compound; symmetry; method; mean atomic volume [Å³/atom]; experimental value
AgMn2O4; C2/c; r²SCAN; 11.3; -
Y2Se3; Fddd; r2SCAN+rVV10; 28.6; -
K4MnO3I2; C2/m; r2SCAN+rVV10; 27.4; -
(C3N3Cl3)(Cl2)2; Cm; r2SCAN+D4; 20.3; -
Hg2AuSe2F; C2; r2SCAN+D4; 25.1; -
K2CoS2; Ibam; r2SCAN+rVV10; 25.1; -
CsGaSe3; P21/c; r²SCAN; 33.6; volume 32.34 Å³/atom (diffraction)
Zr2Pd3ZnIn2; R3m; r²SCAN; 17.8; -
SrZnCl4; I41/a; r²SCAN; 25.4; -
PICl6; P1; r2SCAN+D4; 32.2; -
BaFeON; P21; GGA-PBE; 18.3; -
LaBi2O4Cl; P4/mmm; r2SCAN+rVV10; 17.6; -